Simulation summary

Within DFT-r2SCAN, Ba$_{3}$Sr$_{2}$CaPd$_{3}$Ag$_{3}$ (#5) (biaxially strained by +2% in the (100) plane) is found to have a cell length a of 10.32 Å, a cell length b of 11.99 Å, a lattice parameter c of 6.584 Å, a density ρ of 5.606 g/cm3, a mean nearest-neighbor separation of 3.061 Å and a shortest Ca–neighbor distance in the first coordination shell of 3.157 Å.

Within DFT-PBEsol, MnNb4 (C2/m) (remark: without LO-TO splitting) is found to have a highest-frequency Γ mode without LO–TO splitting of 243 cm^-1.

Within EAM (force field), Fe$_{3}$Ni$_{2}$ (#123) (under uniaxial strain of +1.6% in the [100] direction) is found to have a strain energy of 0.955 meV/atom and a σ$_{uniaxial}$ (tensile > 0) of 1.745 GPa.

vanadium oxyphosphate (#129) was studied in TPSS, where its reciprocal of the direction-averaged inverse hole effective mass equals 2.021 m₀ and its median photon energy of the optical transitions equals 6.143 eV.

Within DFT-HSE06, LuPt$_{2}$Al (#225) is found to have a volume of 17 Å³ per atom.

Within r2SCANh, Cu$_{2}$InAlSe$_{4}$ (#39) is found to have a calculated bandgap energy of 0.6 eV.

Within DFT-r2SCAN, Ga$_{7}$P$_{2}$N$_{4}$Sb (#160) is found to have an average DOS within approximately ±0.4 eV of the Fermi level of 0.110 states/eV per atom.

Ge$_{4}$P$_{5}$N$_{3}$ (#146) was studied in DFT-r2SCAN, where its E$_{form}$ equals 0.3 eV/atom.

Ni$_{7}$Li$_{3}$ (#12) was studied in DFT-PBEsol, where its volume equals 11 Å³ per atom.

Within DFT (LDA), Ca2Al2Te5 (P-3m1) is found to have a volume of 31 Å³ per atom.

Pd$_{8}$Al (#139) was studied in MACE-MPA-0 (machine-learned potential), where its volume equals 15 Å³ per atom.

monoclinic C₂MnN₂S₂ (C2/m) (120° spin spiral) was studied in B3PW91, where its calculated bandgap energy equals 3.7 eV. Experimentally, C2MnN2S2 (C2/m) has a band gap of 4.2 eV (powder, diffuse reflectance).

ZrWS$_{3}$Se (#6) was studied in DFT-HSE06 (remark: doubtful: it includes the strain energy of another functional's geometry), where its E$_{form}$ equals -0.9 eV/atom.

Within DFT (LDA), copper aluminum sulfide (#160) is found to have an E$_{form}$ of -0.9 eV/atom.

In4Ga2P3As3 (P-4m2) was studied in SG4, where its volume equals 25 Å³ per atom.

Ag$_{2}$CuAsS$_{4}$ (#40) was studied in mTASK, where its average DOS within approximately ±0.4 eV of the Fermi level equals 0.492 states/eV per atom.

MnFe3Co (I4mm) (on the lattice of MnFe3Pt) was studied in DFT-PBEsol, where its magnetic moment equals 2.2 μB per atom.

Within DFT-r2SCAN, MnFe$_{11}$Ir$_{4}$ (#221) (biaxially strained by +1.6% in the (001) plane) is found to have a calculated bandgap energy of 0.0 eV.

Sr$_{2}$Co$_{3}$O$_{5}$ (#65) was studied in DFT (LDA), where its magnetic moment equals 0.6 μB per atom.

tantalum(IV) sulfide (#166) (under uniaxial strain of -2% in the [0001] direction) was studied in r2SCAN+D3(BJ), where its ⟨ε$_{⊥}$⟩ equals 0.138 %.

WNbCN (#123) was studied in PET-OMat-S (machine-learned potential), where its volume equals 11 Å³ per atom.

Within DFT-PBEsol, Hf2ZrTiO8 (P-42m) (-0.5% biaxial strain in the (001) plane) (remark: without LO-TO splitting) is found to have a highest-frequency Γ mode without LO–TO splitting of 734 cm^-1.

Within r2SCAN-L, AgAuNiSn (#156) is found to have an E$_{form}$ of 0.2 eV/atom.

MnCoPtAl (#216) (biaxially strained by +0.5% in the (110) plane) was studied in DFT-PBEsol, where its average DOS within approximately ±0.2 eV of the Fermi level equals 0.234 states/eV per atom, its mean magnitude of the group velocity on the Fermi surface equals 6.946 10⁵ m/s, its spin polarization near the Fermi level equals 84.85 %, its maximum site-projected spin moment equals 3.366 μ_B, its MAE (positive for easy axis) equals -0.027 meV/atom and its K$_{MCA}$ (> 0 for an easy axis) equals -0.328 MJ/m³.

Within SOGGA11-X, TiPdPb (F-43m) is found to have a volume of 20 Å³ per atom.

Pt2Al (Pmma) was studied in rMS-RPBEl, where its calculated bandgap energy equals 0.0 eV.

Within PET-OMat-S (machine-learned potential), TaVGe (#74) (under uniaxial strain of -0.8% in the [100] direction) is found to have a volume of 15 Å³ per atom.

Sr$_{4}$Ga$_{2}$C (#141) was studied in SevenNet-l3i5 (machine-learned potential), where its lowest optical phonon frequency at Γ (imaginary shown as negative) equals 38.08 cm^-1.

Within DFT-PBEsol, La$_{4}$AsTe$_{7}$ (#115) is found to have an E$_{form}$ of -1.4 eV/atom.

KBrCl$_{6}$ (#12) was studied in DFT (LDA) (remark: doubtful: it includes the strain energy of another functional's geometry), where its E$_{form}$ equals -0.8 eV/atom.

PbGe2Se3 (P21/m) was studied in DFT-PBEsol, where its cell length a equals 6.910 Å, its cell length b equals 3.992 Å, its lattice parameter c equals 10.66 Å, its density ρ equals 6.819 g/cm3, its mean nearest-neighbor separation equals 2.764 Å and its lattice parameter β (conventional cell) equals 102.6 degrees.

Within mBEEF, magnesium indium selenide (#166) (remark: doubtful: it includes the strain energy of another functional's geometry) is found to have an E$_{form}$ of -0.8 eV/atom.